Simulation summary

According to SevenNet-0 (machine-learned potential), Pd8Ag3 (C2/m) has a cell volume per atom of 16 Å³ per atom.
At the PBEsol level, MoBiF6 (R-3) shows a cell volume per atom of 17 Å³ per atom.
According to r2SCAN, CuInSn6 (R-3) (-1.2% uniaxial strain along [1-100]) has a cell volume per atom of 26 Å³ per atom.
According to HSE06, Cs3K3P2 (R-3m) has a cell volume per atom of 50 Å³ per atom.
According to r2SCAN, LaMnC2 (P4_1) has a cell volume per atom of 14 Å³ per atom.
As measured, C12H12N2Te2 (P-1) at ambient pressure has a volume of 11.63 Å³/atom (93 K, diffraction). According to r²SCAN+D3(BJ)-ATM, C12H12N2Te2 (P-1) (at 3 GPa) has a cell volume per atom of 10 Å³ per atom.
At the MACE-MPA-0 (machine-learned potential) level, TaW5Ti (Fmm2) shows a cell volume per atom of 16 Å³ per atom.
According to rev-vdW-DF2, TaW3Se8 (Imm2) (+0.5% strain applied along the [100] axis) has a cell volume per atom of 21 Å³ per atom.
At the HSE06 level, Sc3Al3WO12 (R3) shows a cell volume per atom of 10 Å³ per atom.
At the r2SCAN level, Cd3Sn2Se2Te3 (C2/m) (-1.5% biaxial strain in the (001) plane) shows a cell volume per atom of 27 Å³ per atom.
At the HSE06 level, Rb4HfSe4 (I-42m) shows a cell volume per atom of 51 Å³ per atom.
According to SevenNet-l3i5 (machine-learned potential), MnAl2TiO6 (R3) (-1% equibiaxial strain in (0001)) (remark: not the ground state) has a cell volume per atom of 10 Å³ per atom.